Within PBEsol, orthorhombic platinum silicide (Pnma, no. 62) is found to have a unit-cell parameter a of 5.573 Å, a unit-cell parameter b of 3.610 Å, a cell parameter along the c axis of 5.923 Å, a calculated density of 12.44 g/cm3, an avg. NN distance rNN of 2.422 Å and a minimum nearest-neighbour distance of 2.422 Å. In the lab, PtSi (Pnma) shows a = 5.595, b = 3.603, c = 5.932 Å (diffraction, on the paper's own axes) and a density of 12.394 g/cm³ (MnP type, X-ray density).

Al6PSb3As2 (Pm, no. 6) was studied in PET-OMat-S (machine-learned potential), where its Hill-averaged shear modulus GH equals 33.06 GPa, its E_Hill equals 83.45 GPa, its highest phonon frequency at q = 0 for the cell used in the calculation equals 376.7 cm^-1, its mixing enthalpy with respect to Pm Al6PAs5 and Pm Al6PSb5 equals 21.80 meV/atom, its Poisson's ratio (Voigt–Reuss–Hill average) equals 0.262 and its Vickers hardness (empirical model) equals 4.992 GPa.

Within PBE, Pb3SSeTe (P3m1, no. 156) is found to have a bulk modulus of 45 GPa.

Within PBE, a neutral missing calcium atom in CaAl2CGe (P3m1, no. 156) (30-atom cell) is found to have an average outward breathing displacement of the defect's nearest neighbours of -0.102 Å and a maximum host-atom displacement Δr_max of 0.224 Å.

Within PBE+D3, Ga2AsN (P-4m2, no. 115) is found to have a mixing enthalpy with respect to F-43m GaAs and F-43m GaN of 294.4 meV/atom.

Within PBEsol, zinc-blende SiGe (F-43m) is found to have an average volume per atom of 21.2 Å3/atom.

Within PBE, substitutional iodine on the selenium site in Zn2SSe (P3m1, no. 156) (under +1% of biaxial strain in the (0001) plane, 25% I) is found to have a unit-cell parameter a of 3.985 Å, a cell parameter along the c axis of 6.683 Å, an average distance from the dopant site to its 4 nearest neighbors of 2.827 Å and a change in average atomic volume of 3.712 %.

Within LDA, B2 rhodium aluminide (Pm-3m, no. 221) is found to have a DOS within ~0.4 eV of EF of 0.335 states/eV per atom.

A (110) slab of ZnTe (zinc telluride) (F-43m, no. 216) (13.0 Å film) was studied in PBE0@PBE, where its calculated VBM–CBM gap equals 3.29 eV. Measurements on bulk ZnTe (zincblende, F-43m) find a band gap of 2.3 eV.

Cu3AgO2 (R-3m) was studied in r2SCAN, where its reciprocal of the direction-averaged inverse hole effective mass equals 0.557 m_0, its Hill-averaged shear modulus GH equals 9.38 GPa, its E_Hill equals 27.14 GPa, its highest phonon frequency at q = 0 for the cell used in the calculation equals 638.6 cm^-1, its Poisson's ratio (Voigt–Reuss–Hill average) equals 0.447 and its aggregate compressional wave velocity VP equals 3.869 km/s.

Within PBEsol, a neutral Si vacancy (site 1 of 4) in TiTaSi4 (Amm2) (30-atom cell, from the pure elements) is found to have a defect formation energy of -0.22 eV.

Substitutional oxygen on the nitrogen site (next to 1 Hf and 5 Ti) in TiHfCN (P4mm, no. 99) (1 in 8) was studied in r2SCAN, where its substitution energy E_sub equals -1.76 eV.

Co3PdSi4 (R3) was studied in r2SCAN+rVV10, where its DOS within ~0.4 eV of EF equals 0.338 states/eV per atom.

Within LDA, a neutral germanium-on-silicon antisite in Li2CdSiGe2 (R3m, no. 160) (24-atom cell, from the pure elements) (remark: doubtful: it includes the strain energy of another functional's geometry) is found to have a defect formation energy of -0.31 eV.

Pb substituting for Tl (site 2 of 3) in Tl6Sb5Bi (P-4m2) (1 in 12) was studied in PBE, where its DOS within ~0.4 eV of EF equals 0.243 states/eV per atom.

A neutral missing selenium atom (next to 3 Mo) in WMoSe4 (P-6m2, no. 187) (24-atom cell) was studied in PBE+D3(BJ), where its calculated largest energy gap near the Fermi level equals 0.219 eV and its calculated HOMO-LUMO gap equals 0.219 eV. In the lab, Mo0.5W0.5Se2 (monolayer, P63/mmc) shows an optical gap of 1.65 eV (monolayer, 12 K, photoluminescence).

Si3GeO8 (P-4m2, no. 115) was studied in HSE06@PBE, where its calculated VBM–CBM gap equals 6.69 eV.

A sheet of Al2In4Te3Se3 was studied in r2SCAN, where its avg. NN distance rNN equals 2.612 Å, its thickness between the outermost atoms equals 5.434 Å, its unit-cell parameter a equals 4.105 Å, its unit-cell parameter b equals 21.27 Å, its avg. distance from In to its 4 NNs equals 2.735 Å and its avg. distance from Al to its 4 NNs equals 2.632 Å.

Mg3Zn2S5 (I4/mmm, no. 139) was studied in PBEsol, where its calculated largest energy gap near the Fermi level equals 0.603 eV and its calculated HOMO-LUMO gap equals 0.603 eV.

Within PBE, a (001) slab of MoP4 (molybdenum tetraphosphide) (C2/c, no. 15) (11.0 Å film) is found to have a WF of 4.88 eV.

Hg substituting for In (site 2 of 3) in Th3In5 (Cmcm) (1 in 20) was studied in MACE-MPA-0 (machine-learned potential), where its substitution energy E_sub equals 0.14 eV.

Within PBE, CdI2-type iron(II) bromide is found to have a DOS within ~0.2 eV of EF of 1.059 states/eV per atom, an average Fermi velocity of 1.032 10⁵ m/s, a spin polarization near the Fermi level of -100 % and a largest on-site spin moment of 3.362 μ_B. When it is measured, the ordered moment is 4.2 μB (for Fe, 4.2 K).

Within PBEsol, a neutral missing nitrogen atom (site 2 of 8) in GeSi5N8 (Pm, no. 6) (28-atom cell) is found to have an average outward breathing displacement of the defect's nearest neighbours of -0.088 Å and a maximum host-atom displacement Δr_max of 0.207 Å.

Within revPBE+D3(BJ), a (110) slab of Rb2ClI (P4/mmm, no. 123) (8.8 Å film) is found to have an ionisation energy of 4.75 eV.

Within HSE06, a 2D sheet of Ga6Te4SeS is found to have an ionisation energy of 5.65 eV.

A (11-20) slab of GaAlN2 (P3m1, no. 156) (9.4 Å film) was studied in HSE06, where its ionisation energy equals 6.62 eV.

InGa5As6 (P31m) was studied in PBEsol, where its elastic tensor component C33 equals 145.8 GPa, its elastic tensor component C44 equals 31.51 GPa, its Poisson's ratio (Voigt–Reuss–Hill average) equals 0.257, its Vickers hardness (empirical model) equals 5.865 GPa, its aggregate compressional wave velocity VP equals 4.702 km/s and its transverse sound velocity vt of the polycrystalline aggregate equals 2.688 km/s.

Within PBE, NaBi (P4/mmm, no. 123) is found to have a DOS within ~0.2 eV of EF of 0.380 states/eV per atom and an average Fermi velocity of 10.17 10⁵ m/s.

Within r2SCAN, HfTa4C5 (C2/m) (remark: doubtful: it includes the strain energy of another functional's geometry) is found to have a formation energy from the elements of -0.84 eV atom⁻¹.

Neutral interstitial iodine in La2Al2I (P63/mmc, no. 194) (40-atom cell, from the pure elements) was studied in PBEsol (remark: doubtful), where its defect formation energy equals 0.29 eV.

Within MACE-MPA-0 (machine-learned potential), a (101) slab of Rh2Cu (I4/mcm, no. 140) (5.5 Å film) is found to have a surface formation energy of 1.50 J/m².

The (001) surface of LiMgN (Pnma) (5.0 Å film) was studied in PBE (remark: doubtful: it includes the strain energy of another functional's geometry), where its surface formation energy equals 1.83 J/m².